With HISS, we obtain for TiRhPtCu (Pmmm) (at 4.5 GPa) a density of states within about 0.2 eV of the Fermi level of 0.134 states/eV per atom. With GGA-PBEsol, we obtain for ZnGaSnBi3 (Imm2) a density of states within about 0.2 eV of the Fermi level of 0.147 states/eV per atom, a shear modulus (Hill average) of 16.90 GPa, a Young's modulus (Hill average) of 44.50 GPa, a Poisson's ratio (Hill average) of 0.317, a longitudinal speed of sound in a polycrystal of 2.938 km/s and a transverse speed of sound in a polycrystal of 1.522 km/s. Calculations on HfCu4Zn (F-43m) with GGA-PBEsol yield a density of states within about 0.2 eV of the Fermi level of 0.194 states/eV per atom, a shear modulus (Hill average) of 71.94 GPa, a Young's modulus (Hill average) of 186.9 GPa, an elastic constant C11 of 227.6 GPa, an elastic constant C12 of 118.7 GPa and an elastic constant C44 of 86.70 GPa. With vdW-DF3-opt1, we obtain for V5Te2 (I4/mmm) (on the lattice of V5Se2) a density of states within about 0.2 eV of the Fermi level of 0.893 states/eV per atom. With PBEsol+SOC, we obtain for Mn2CoGe (P4/mmm) a density of states within about 0.2 eV of the Fermi level of 0.836 states/eV per atom, a largest spin moment on one atom of 2.203 μB and a largest orbital moment on one atom, in size of 0.051 μB. With r²SCAN, we obtain for Cd2SnGeAs4 (I-42m) (+3% shear strain between [110] and [001]) a density of states within about 0.2 eV of the Fermi level of 0.070 states/eV per atom, an energy relative to the unstrained cell of 2.646 meV/atom and a shear stress of 1.048 GPa. Calculations on WSnS2Se2 (P-3m1) with LDA+SOC yield a density of states within about 0.2 eV of the Fermi level of 0.298 states/eV per atom. Calculations on La2CoN3 (Immm) with GGA-PBEsol yield a density of states within about 0.2 eV of the Fermi level of 0.652 states/eV per atom, a spin polarisation near the Fermi level of -51.34 % and a largest spin moment on one atom of 1.177 μB. With PBEsol+SOC, we obtain for Mn3Pt (Pm-3n) (remark: not the ground state) a density of states within about 0.2 eV of the Fermi level of 1.743 states/eV per atom, a largest spin moment on one atom of 3.146 μB and a largest orbital moment on one atom, in size of 0.041 μB. Experimentally, Mn3Pt (Pm-3m) has an ordered moment of 3 μB (for Mn, 77 K, neutron powder diffraction). Calculations on MoO2 (C2/m) with r²SCAN yield a density of states within about 0.2 eV of the Fermi level of 0.236 states/eV per atom, a spin polarisation near the Fermi level of 100 %, a largest spin moment on one atom of 1.993 μB and an energy relative to the Pa-3 structure of -14.74 meV/atom. With r²SCAN, we obtain for Zr5Tl (Cmmm) (+0.8% biaxial strain in the (010) plane) a density of states within about 0.2 eV of the Fermi level of 1.129 states/eV per atom, an energy relative to the unstrained cell of 0.969 meV/atom and a mean in-plane stress, positive in tension of 0.692 GPa. Calculations on PtPd2Ga (P4/mmm) with LAK yield a density of states within about 0.2 eV of the Fermi level of 0.869 states/eV per atom and a mean Fermi velocity of 3.356 10⁵ m/s. Calculations on Fe9Ge (C2/m) (+0.8% uniaxial strain along [001]) with r²SCAN yield a density of states within about 0.2 eV of the Fermi level of 0.391 states/eV per atom, a spin polarisation near the Fermi level of -7.51 % and a largest spin moment on one atom of 2.587 μB. With MS1, we obtain for BaMoSe3 (P6_3/mmc) a density of states within about 0.2 eV of the Fermi level of 0.392 states/eV per atom, a spin polarisation near the Fermi level of 65.98 % and a largest spin moment on one atom of 1.369 μB. Calculations on MnAu3Ga (P21/m) with HSE yield a density of states within about 0.2 eV of the Fermi level of 0.238 states/eV per atom, a spin polarisation near the Fermi level of -1.73 % and a largest spin moment on one atom of 4.514 μB. Calculations on Ag2AuSb4 (C2/m) (+1% biaxial strain in the (001) plane, other dimensions held) with GGA-PBEsol yield a density of states within about 0.2 eV of the Fermi level of 0.477 states/eV per atom, an energy relative to the unstrained cell of 2.452 meV/atom and a mean in-plane stress, positive in tension of 1.634 GPa. Calculations on TcCuF6 (R-3) (+1.5% biaxial strain in the (0001) plane) with OFR2 (remark: doubtful: the average over energy may be far from the value at the Fermi level itself, and can even change the other way) yield a density of states within about 0.2 eV of the Fermi level of 1.512 states/eV per atom. With r²SCAN, we obtain for V5Pd2 (I4/mmm) a density of states within about 0.2 eV of the Fermi level of 0.945 states/eV per atom. Calculations on Ti3Nb3Ge2Si (P-62m) with rSCAN yield a density of states within about 0.2 eV of the Fermi level of 0.748 states/eV per atom. With vdW-DF3-opt2, we obtain for Sr2Rh2Pt (Immm) a density of states within about 0.2 eV of the Fermi level of 0.767 states/eV per atom. Calculations on HfCo4Zn2Ge (P4/mmm) with GGA-PBEsol yield a density of states within about 0.2 eV of the Fermi level of 0.404 states/eV per atom, a shear modulus (Hill average) of 80.49 GPa, a Young's modulus (Hill average) of 212.3 GPa, an elastic constant C11 of 315.0 GPa, an elastic constant C12 of 98.91 GPa and an elastic constant C13 of 173.7 GPa. With LAK, we obtain for Co7Sn (Fm-3m) (+2.4% uniaxial strain along [110]) a density of states within about 0.2 eV of the Fermi level of 0.625 states/eV per atom, a spin polarisation near the Fermi level of -56.55 % and a largest spin moment on one atom of 2.072 μB. Calculations on MnFeCoNi (R3m) (+1.5% biaxial strain in the (0001) plane) with GGA-PBEsol yield a density of states within about 0.2 eV of the Fermi level of 1.401 states/eV per atom, a mean Fermi velocity of 2.459 10⁵ m/s, a spin polarisation near the Fermi level of -9.06 %, a largest spin moment on one atom of 2.200 μB, an energy relative to the unstrained cell of 7.341 meV/atom and a mean in-plane stress, positive in tension of 7.154 GPa. Calculations on Au3Li7 (C2/m) (on the lattice of Au3Ag7) with r²SCAN yield a density of states within about 0.2 eV of the Fermi level of 0.352 states/eV per atom, a shear modulus (Hill average) of 11.05 GPa, a Young's modulus (Hill average) of 27.97 GPa, a Poisson's ratio (Hill average) of 0.265, a longitudinal speed of sound in a polycrystal of 2.377 km/s and a transverse speed of sound in a polycrystal of 1.343 km/s. Calculations on ScCu4Cd (F-43m) with r²SCAN yield a density of states within about 0.2 eV of the Fermi level of 0.476 states/eV per atom, a shear modulus (Hill average) of 60.29 GPa, a Young's modulus (Hill average) of 155.8 GPa, an elastic constant C11 of 190.4 GPa, an elastic constant C12 of 92.51 GPa and an elastic constant C44 of 69.29 GPa. Calculations on PtSn4 (Ccce) (+0.5% uniaxial strain along [100]) with r²SCAN yield a density of states within about 0.2 eV of the Fermi level of 0.280 states/eV per atom, an energy relative to the unstrained cell of 0.234 meV/atom and a uniaxial stress, positive in tension of 0.554 GPa. Calculations on Ti2AuAg (Pmma) (on the lattice of Zr2AuAg) with GGA-PBEsol yield a density of states within about 0.2 eV of the Fermi level of 0.700 states/eV per atom. With HSE, we obtain for Hf2Zr4MnSn2 (Amm2) a density of states within about 0.2 eV of the Fermi level of 0.712 states/eV per atom. Calculations on Ti4AlC2Se (P-6m2) with r2SCAN+rVV10 yield a density of states within about 0.2 eV of the Fermi level of 0.249 states/eV per atom. Calculations on HfTiMo2N2 (Pm) (+2.25% shear strain between [001] and [010]) with GGA-PBEsol yield a density of states within about 0.2 eV of the Fermi level of 0.447 states/eV per atom, an energy relative to the unstrained cell of 3.290 meV/atom and a shear stress of 3.742 GPa. With rev-vdW-DF2, we obtain for CdO (Fm-3m) (+1% biaxial strain in the (001) plane) a density of states within about 0.2 eV of the Fermi level of 0.229 states/eV per atom, a mean Fermi velocity of 2.159 10⁵ m/s, an energy relative to the unstrained cell of 1.456 meV/atom and a mean in-plane stress, positive in tension of 1.839 GPa. Calculations on Co4PtFe (Pmm2) with BEEF-vdW yield a density of states within about 0.2 eV of the Fermi level of 0.999 states/eV per atom, a spin polarisation near the Fermi level of -70.28 % and a largest spin moment on one atom of 2.781 μB.